Computed values

| Compound | Symmetry | System | Theory | Remark | Result | expt. |
|---|---|---|---|---|---|---|
| Cu4S3 | P2_12_12, no. 18 | (100) face | r2SCAN meta-GGA | - | surface energy 0.5 J/m2 | - |
| IrSi64 | R-3m | - | r2SCAN meta-GGA | - | shear modulus 60 GPa; Young's modulus 149 GPa | - |
| Ca8Ni15O40Si | Pm, no. 6 | - | r2SCANh | - | theoretical band gap 1.2 eV | - |
| Ca6MnO8 | Fm-3m, no. 225 | (100) face | r2SCAN meta-GGA | - | surface energy 0.8 J/m2 | - |
| GeN2Y3 | P6_3/mmc, no. 194 | - | r2SCAN meta-GGA | - | magnetic moment 0.0 μB/atom | - |
| ClO12Sb4Tl2Y | R-3, no. 148 | - | r2SCAN+rVV10 | - | bulk modulus 49 GPa | - |
| GeNbSb | P4/nmm, no. 129 | - | revTPSS | - | volume 19 Å³/atom | - |
| B4Ba3Ir4 | I4/mmm, no. 139 | - | r2SCAN+rVV10 | - | formation energy -0.5 eV/atom | - |
| As8BaLa9SSe | Pmmm, no. 47 | - | r2SCAN+rVV10 | - | formation energy -1.9 eV/atom | - |
| Fe5Mn5Si6 | Amm2, no. 38 | - | r2SCAN meta-GGA | - | magnetic moment 1.5 μB/atom | - |
| O12Sb4Si3 | I-43d, no. 220 | (211) face | r2SCAN+rVV10 | may be polar | surface energy 1.1 J/m2 | - |
| CoNi2Ta | I4/mmm, no. 139 | - | r2SCAN meta-GGA | - | density 12.29 g/cm³; energy above competing phases 39 meV/atom; cohesive energy 5.73 eV/atom; states at Fermi level 0.40 per eV per atom | - |
| O6RbRu2 | Fd-3m, no. 227 | - | r2SCAN meta-GGA | - | theoretical band gap 0.0 eV | - |
| Ca4GeSi | P2_1/m, no. 11 | (100) face | r2SCAN meta-GGA | on (100), with the saddle 0.21 eV below the gas | barrier to splitting gaseous NH3 in r2SCAN 0.00 eV | - |
| KSc2Ta3N6 | P-6m2 | - | r2SCAN meta-GGA | the magnetic order is undecided | largest atomic moment 0.14 μB; magnetisation 0.09 T; size of the spin polarisation at Fermi level 71 % | - |
| GaHf3Pt3Sn2 | Imm2, no. 44 | - | r2SCAN meta-GGA | - | density 12.67 g/cm³; energy above competing phases 54 meV/atom; cohesive energy 6.07 eV/atom; states at Fermi level 0.51 per eV per atom | - |
| SrTe2Y | R-3m, no. 166 | - | r2SCAN meta-GGA | - | density 5.47 g/cm³; energy above competing phases 40 meV/atom; cohesive energy 4.37 eV/atom; states at Fermi level 0.45 per eV per atom | - |
| spinel zinc gallium oxide | Fd-3m, no. 227 | - | r2SCAN meta-GGA | - | bulk modulus 198 GPa | bulk modulus = 233 GPa (spinel) |
| FeIr3La2 | R-3m, no. 166 | - | r2SCAN meta-GGA | - | magnetic moment 0.0 μB/atom | - |
| CsLi3Ba4As3 | P-6m2 | - | r2SCAN+rVV10 | - | volume 36 Å³/atom | - |
| LiSrYMg3N4 | P3m1 | - | r2SCAN meta-GGA | - | density 3.93 g/cm³; energy above competing phases 26 meV/atom; cohesive energy 4.21 eV/atom | - |
| Hf4Zr16O37S | P1 | - | r2SCAN meta-GGA | - | bulk modulus 166 GPa | - |
| Cl6Ge2H4PTl | P2_1, no. 4 | - | r2SCAN+rVV10 | - | magnetic moment 0.0 μB/atom | - |
| TlSiAsO6 | P312 | - | r2SCAN+rVV10 | - | magnetic moment 0.0 μB/atom | - |
| 2H-CuInO2 | P63/mmc | (21-30) surface | r2SCAN meta-GGA | - | surface energy 1.0 J/m2 | - |
| KNaPt4Al8 | P3m1 | - | r2SCAN meta-GGA | - | magnetic moment 0.0 μB/atom | - |
| La2OsPtAl2 | Pmc21 | (011) surface | RPBE | - | adsorption energy of whole N2 in RPBE -0.73 eV | - |
| RbCu2VS4 | Ama2 | - | r2SCAN meta-GGA | - | volume 23 Å³/atom | volume = 22.71 Å³/atom (293 K, diffraction) |
| Al3MoSc2 | R-3m, no. 166 | (11-20) face | r2SCAN meta-GGA | - | surface energy 1.8 J/m2 | - |
| B8CuF32GdMg2 | P-1, no. 2 | - | r2SCAN+rVV10 | the magnetic order is undecided | magnetic moment 0.2 μB/atom | - |
| AsClHg3S | P3m1, no. 156 | - | r2SCAN+rVV10 | - | volume 29 Å³/atom | - |
| LuNaO4Si | Pnma, no. 62 | - | an estimate of Ce³⁺'s light (PBEsol ΔSCF and a learned potential's force constants) | - | estimated Stokes shift of Ce³⁺ 0.29 eV; estimated width of each of Ce³⁺'s two emission bands at 300 K 229 meV | - |